HSE06, as a correction to r2SCAN+rVV10 gives the (100) surface of defect chalcopyrite ZnGa2S4 (space group I-4) (remark: about 0.5 eV less on a face of like energy) an ionization energy of the lowest-energy surface (HSE06) of 7.76 eV and a HSE06 electron affinity of 4.08 eV. HSE06, as a correction to r2SCAN+rVV10 gives the (105) surface of Sr2Zn3As2O2 (space group I4/mmm) an ionization energy of the lowest-energy surface (HSE06) of 4.09 eV and a HSE06 electron affinity of 2.60 eV. HSE06, as a correction to r2SCAN+rVV10 predicts that a (100)-oriented surface of monoclinic Ag2HgSnSe2S2 (space group C2) has an ionization energy of the lowest-energy surface (HSE06) of 5.57 eV and a HSE06 electron affinity of 4.80 eV. HSE06, as a correction to r2SCAN+rVV10 gives the (110) surface of Ga2SiS (space group I-42d) an ionization energy of the lowest-energy surface (HSE06) of 5.60 eV and a HSE06 electron affinity of 3.50 eV. HSE06, as a correction to r2SCAN+rVV10 gives a (110)-oriented surface of triclinic K2SnSe3 (space group P-1) (remark: about 0.4 eV more on a face of like energy) an ionization energy of the lowest-energy surface (HSE06) of 5.18 eV and a HSE06 electron affinity of 2.51 eV. HSE06, as a correction to r2SCAN+rVV10 gives the (010) surface of CuAlTeS (space group Cc) an ionization energy of the lowest-energy surface (HSE06) of 5.90 eV and a HSE06 electron affinity of 3.42 eV. HSE06, as a correction to r2SCAN+rVV10 predicts that a (100)-oriented surface of tetragonal HgIn2Se4 (mercury indium selenide) (space group I-4) (remark: about 0.3 eV less on a face of like energy) has an ionization energy of the lowest-energy surface (HSE06) of 6.65 eV and a HSE06 electron affinity of 5.20 eV. HSE06, as a correction to r2SCAN+rVV10 predicts that a (110)-oriented surface of orthorhombic AgInTeSe (space group I2_12_12_1) has an ionization energy of the lowest-energy surface (HSE06) of 5.70 eV and a HSE06 electron affinity of 4.66 eV. HSE06, as a correction to r2SCAN+rVV10 predicts that the (11-20) surface of Sr3GeS4 (space group R3m) (remark: a learned potential puts a cut that couldn't be used 0.11 J/m² lower) has an ionization energy of the lowest-energy surface (HSE06) of 3.32 eV and a HSE06 electron affinity of 1.41 eV. HSE06, as a correction to r2SCAN+rVV10 predicts that a (100)-oriented surface of tetragonal SrCu2O2 (space group I4_1/amd) has an ionization energy of the lowest-energy surface (HSE06) of 4.40 eV and a HSE06 electron affinity of 1.28 eV. Experiment gives CdS (P63mc) an ionisation energy of 7.26 eV (photoemission) and an electron affinity of 4.8 eV (single crystal, photoemission). HSE06, as a correction to r2SCAN+rVV10 gives a (10-10)-oriented surface of hexagonal cadmium sulfide an ionization energy of the lowest-energy surface (HSE06) of 6.71 eV and a HSE06 electron affinity of 4.43 eV. HSE06, as a correction to r2SCAN+rVV10 predicts that a (100)-oriented surface of orthorhombic HoBiSe3 (space group Pnma) (remark: 4f levels left out) has an ionization energy of the lowest-energy surface (HSE06) of 5.71 eV and a HSE06 electron affinity of 3.82 eV. HSE06, as a correction to r2SCAN+rVV10 gives a (010)-oriented surface of orthorhombic Mg2HgS3 (space group Fdd2) an ionization energy of the lowest-energy surface (HSE06) of 6.91 eV and a HSE06 electron affinity of 4.12 eV. HSE06, as a correction to r2SCAN+rVV10 predicts that a (100)-oriented surface of orthorhombic Cd2ZnS3 (space group Imm2) has an ionization energy of the lowest-energy surface (HSE06) of 6.63 eV and a HSE06 electron affinity of 4.17 eV.